DFT results

| Crystal | Symmetry | Case | Functional | Remark | Result | observed |
|---|---|---|---|---|---|---|
| monoclinic ordered GaTe0.25Se0.5S0.25 | Cm | +2.4% biaxial strain in the (001) plane | rev-vdW-DF2 | - | lattice constant a 11.17 Å; lattice constant b 6.500 Å; lattice constant c 7.781 Å; density 4.966 g/cm³; mean distance to the nearest neighbour 2.579 Å; shortest distance from Se to its first shell of neighbours 2.480 Å | - |
| Ga5PAs4 | R3m | - | r²SCAN+D3(BJ) | - | mean electron mass 0.08 electron masses | - |
| monoclinic ordered GaP0.8As0.2 | Cm | - | r²SCAN | - | density 4.388 g/cm³; mean distance to the nearest neighbour 2.367 Å; lattice constant a 12.88 Å; lattice constant b 3.885 Å; lattice constant c 9.514 Å; β of the conventional cell 119.5 ° | - |
| B20 RuGe | P213 | at 1.5 GPa | PBE0@PBE | doubtful: the step to a band edge, which was taken from another method's bands, may not hold here | computed smallest direct gap 0.870 eV | RuGe (B20 cubic, P213) at ambient pressure: band gap 0.15 eV (ceramic, electrical resistivity) |
| trigonal AlBP2 | P3m1 | - | GW (G0W0 from PBEsol) | - | computed smallest direct gap 1.971 eV | - |
| monoclinic O3Sn2Zn | C2/m | +1% biaxial strain in the (001) plane | GGA-PBEsol | - | energy relative to the unstrained cell 1.448 meV/atom; mean in-plane stress, positive in tension 1.641 GPa | - |
| hexagonal B4Ir6LaLu | P6/mmm | +1.5% uniaxial strain along [0001] | GGA-PBE | - | mean transverse strain -0.406 % | - |
| MnFe2 | P-3m1 | -1.5% biaxial strain in the (0001) plane | r²SCAN | - | density of states within about 0.2 eV of the Fermi level 1.563 states/eV per atom; mean Fermi velocity 3.028 10⁵ m/s; energy relative to the unstrained cell 10.90 meV/atom; mean in-plane stress, positive in tension -11.55 GPa | - |
| AlIn4GaTe3Se3 | - | sheet, +1.5% biaxial strain in its plane | GGA-PBE | - | hole mass (harmonic mean over directions) 2.153 m_e; energy relative to the unstrained cell 3.257 meV/atom; mean in-plane stress, positive in tension 0.903 N/m | - |
| Pb3VO5 | I4/mcm | - | WC | doubtful | density of states within about 0.4 eV of the Fermi level 0.203 states/eV per atom | - |
| TiIrSi2 | Pmmm | - | r²SCAN | - | density of states within about 0.2 eV of the Fermi level 0.477 states/eV per atom; mean Fermi velocity 4.821 10⁵ m/s | - |
| rhombohedral ordered Hf0.5Zr0.5Se2 | R-3m | - | GGA-PBE | - | density of states within about 0.2 eV of the Fermi level 0.312 states/eV per atom | - |
| hexagonal ordered Na0.5Li0.5Ba3N | P-6m2 | +2% biaxial strain in the (0001) plane | PW91 | - | density of states within about 0.2 eV of the Fermi level 0.750 states/eV per atom | - |
| TaW4CN4 | P-6m2 | - | GGA-PBE | - | computed band gap 0.0 eV | - |
| trigonal C5GeSn6 | P3m1 | - | r²SCAN+rVV10 | doubtful: it includes the strain energy of another functional's geometry | energy of formation 0.7 eV per atom | - |
| monoclinic ordered In0.25Ga0.75P0.75As0.25 | Cm | -1% biaxial strain in the (001) plane | GGA-PBEsol | - | longest distance from Ga to its first shell of neighbours 2.461 Å; strain normal to the (001) plane 0.784 % | - |
| tetragonal CGeSi2 | P-4m2 | +1% uniaxial strain along [110] | r²SCAN | - | lattice constant a 3.498 Å; lattice constant c 9.908 Å; density 3.858 g/cm³; mean distance to the nearest neighbour 2.112 Å; shortest distance from Ge to its first shell of neighbours 2.292 Å; longest distance from Ge to its first shell of neighbours 2.305 Å | - |
| Cd2AsCl | R3m | - | r²SCAN+D3(BJ) | - | volume 29 Å³ per atom | - |
| Li8PtO6 | R-3 | at 5 GPa | GGA-PBEsol | - | lowest optical phonon at the zone centre (negative if imaginary) 210.8 cm⁻¹; mean electronic relative permittivity 3.967; long-wavelength refractive index (mean over directions) 1.992; birefringence (extraordinary less ordinary index) 0.036 | - |
| Mo2S6W | - | two-dimensional (2D) nanosheet | HSE06@PBE | - | electron affinity 3.6 eV | - |
| trigonal SeTe2Zn3 | P3m1 | - | GGA-PBEsol | - | hole mass (harmonic mean over directions) 0.182 m_e | - |
| trigonal F6Li2Mn | P-31c | +4.5% uniaxial strain along [0001], other dimensions held | MACE-MPA-0 (machine-learned potential) | - | energy relative to the unstrained cell 4.177 meV/atom; uniaxial stress, positive in tension 2.491 GPa | - |
| monoclinic Bi2Ge2Te5 | Cm | -0.8% biaxial strain in the (001) plane | GGA-PBEsol | - | lattice constant a 13.44 Å; lattice constant b 6.049 Å; lattice constant c 9.524 Å; density 7.160 g/cm³; mean distance to the nearest neighbour 2.868 Å; shortest distance from Ge to its first shell of neighbours 2.740 Å | unstrained Bi2Ge2Te5 (trigonal, P-3m1): density 7.244 g/cm³ (calculated from lattice parameters) |
| trigonal ordered GaTe0.75Se0.25 | P3m1 | - | PBE+D3(BJ) | - | bulk modulus 28 GPa | - |
| KMgSb | P4/nmm | - | WC | - | computed band gap 1.3 eV | - |
| HfCo2 | Fd-3m | - | r²SCAN | - | density of states within about 0.2 eV of the Fermi level 0.485 states/eV per atom; spin polarisation near the Fermi level -1.16 %; largest spin moment on one atom 1.342 μB | - |
| orthorhombic O6Pb2SnTi | Pmm2 | +0.75% biaxial strain in the (100) plane | GGA-PBE | - | mean electron mass 0.59 electron masses | - |
| monoclinic ordered MnS0.5Se0.5 | C2/m | +0.8% uniaxial strain along [001] | GGA-PBEsol | doubtful: the gap is so narrow that the bands may be inverted | hole mass (harmonic mean over directions) 0.194 m_e | - |
| InAlSb2 | I-42d | +2% biaxial strain in the (001) plane | GGA-PBEsol | - | lowest optical phonon at the zone centre (negative if imaginary) 45.79 cm⁻¹ | - |
| cubic CIn4N3 | Pm-3m | - | PET-MAD-S 1.6 (machine-learned potential) | - | bulk modulus 174 GPa | - |
| trigonal BaGa2H2 | P-3m1 | - | SCAN | - | density of states within about 0.2 eV of the Fermi level 0.053 states/eV per atom | - |
| monoclinic AlBiCo2 | P2_1 | +1% uniaxial strain along [010] | GGA-PBE | doubtful | density of states within about 0.2 eV of the Fermi level 0.602 states/eV per atom | - |